DFT results

Within DFT (PBEsol), ordered Sc₀.₈In₀.₂N (space group R3̄m) ((0001) biaxial strain, ε = +3%) is found to have a lattice parameter along the a axis of 3.289 Å, a lattice parameter c of 38.21 Å, a ρ_calc of 5.076 g/cc, a mean nearest-neighbour distance of 2.275 Å, a shortest In–X distance (X in the first shell) of 2.330 Å and a distance from indium to the furthest atom in its first coordination sphere of 2.330 Å.
Within DFT-LDA, Cd6ZnS7 (space group I-4m2) is found to have a volume of 23.2 A^3/atom.
Within SevenNet-0 (machine-learned potential), HfSnSe₄ (space group P3̄m1) (remark: doubtful: it includes the strain energy of another functional's geometry) is found to have an E_form of -0.83 eV atom⁻¹.
wurtzite cadmium selenide (space group P6₃mc) (P = 2 GPa) was studied in DFT-LDA, where its volume equals 26.4 A^3/atom. In the lab, CdSe (P63mc) at ambient pressure shows a volume of 28.05 Å³/atom (diffraction).
La2ScInO6 (space group P21/c) (+1.2% biaxial strain in the (001) plane) was studied in DFT (PBEsol), where its orientationally averaged effective hole mass (harmonic average) equals 1.201 m₀, its strain energy Es equals 3.225 meV per atom and its average in-plane stress (tensile positive) equals 3.172 GPa.
Within DFT-LDA, Sn₃Pb₃Si₂ (space group Pmm2) (P = 1 GPa) is found to have a computed E_gap of 0.00 eV.
Within DFT (PBE), ordered AlP₀.₅Sb₀.₅ (space group P4̄m2) is found to have a lowest q = 0 optical phonon frequency ν_opt (minus sign if imaginary) of 98.10 cm-1.
Within PBE+D3(BJ), antimony(III) telluride (Sb₂Te₃) (space group R3̄m) (uniaxial strain ∥ [112̄0]: +4.5%) is found to have a strain energy Es of 9.465 meV per atom and a uniaxial stress (tension positive) of 2.131 GPa.
Within DFT (r2SCAN), Ge2PbC3 (space group P3m1) (-0.75% uniaxial strain along [0001]) is found to have a volume of 14.3 A^3/atom.
Within rSCAN, GaAlPAs (space group Pmm2) (-0.8% uniaxial strain along [010]) is found to have a volume of 21.6 A^3/atom.
zinc-blende GaBi (space group F-43m) was studied in PET-OMat-S (machine-learned potential), where its volume equals 33.9 A^3/atom.
Within DFT (r2SCAN), NiAs-type CrTe (space group P63/mmc) (-3% biaxial strain in the (0001) plane) is found to have a magnetic moment of 1.89 Bohr magnetons per atom. Experimentally, unstrained CrTe (hexagonal pyrrhotite structure, P63/mmc) has a saturation moment per atom of 1.2 μB (0 K).
CsCl-type ScAg was studied in DFT-LDA, where its E_form equals -0.36 eV atom⁻¹. Experiment gives it a formation enthalpy of -52.5 kJ/mol.
Within revPBE, L12 Fe₃Pd (space group Pm3̄m) is found to have a volume of 13.3 A^3/atom. In experiments on it, the volume is 13.91 Å³/atom (diffraction).
TiWC (space group P3m1) (P = 5 GPa) was studied in DFT (r2SCAN) (remark: without LO-TO splitting), where its maximum zone-center phonon frequency (no LO-TO splitting) equals 694 cm-1.
InGaPSb (space group P3m1) (P = 3 GPa) was studied in DFT (PBEsol) (remark: doubtful: the gap is so narrow that the bands may be crossed or inverted), where its computed Eg (direct) equals 0.068 eV.
FeO (space group Fm-3m) (+0.5% biaxial strain in the (001) plane) was studied in SevenNet-0 (machine-learned potential), where its strain energy Es equals -0.131 meV per atom and its average in-plane stress (tensile positive) equals -0.393 GPa.
In₄PAs₂Sb (space group P3m1) (30% unlike-species pairs, P3m1 ordering) was studied in PET-MAD-S 1.6+D3(BJ) (machine-learned potential), where its total energy minus that of the P3m1 configuration in which 20% of pairs are unlike equals -0.484 meV per atom.
scandium aluminate (ScAlO₃) (space group C2/m) was studied in DFT (PBEsol) (remark: without LO-TO splitting), where its maximum zone-center phonon frequency (no LO-TO splitting) equals 772 cm-1.
V₆GeAl (space group Pm3̄) was studied in DFT (PBEsol), where its near-Fermi-level density of states (DOS, window half-width ≈ 0.2 eV) equals 1.675 states/eV per atom, its spin polarization near the Fermi level equals -5.45 % and its highest spin moment of any atom equals 0.148 μ_B.
Within HSE06@PBE, MgZn2O3 (space group R3) (+2.4% biaxial strain in the (0001) plane) is found to have a computed Eg (direct) of 3.240 eV. When MgZn2O3 (alloy, P63mc) is measured, the band gap is 3.99 eV (film, optical transmission).
Within Stillinger-Weber (force field), cadmium telluride (CdTe) (space group P6₄22) is found to have a volume of 32.5 A^3/atom. In experiments on CdTe (F-43m), the volume is 34.01 Å³/atom (diffraction).
Within DFT (PBE), SnZn5S6 (space group P3m1) (remark: doubtful: it includes the strain energy of another functional's geometry) is found to have an E_form of -0.70 eV atom⁻¹.
CaFeF₄ (space group I4/mcm) (+2.4% (001) biaxial strain, out-of-plane dimension fixed) was studied in MACE-MPA-0 (machine-learned potential), where its strain energy Es equals 6.257 meV per atom and its average in-plane stress (tensile positive) equals 2.992 GPa.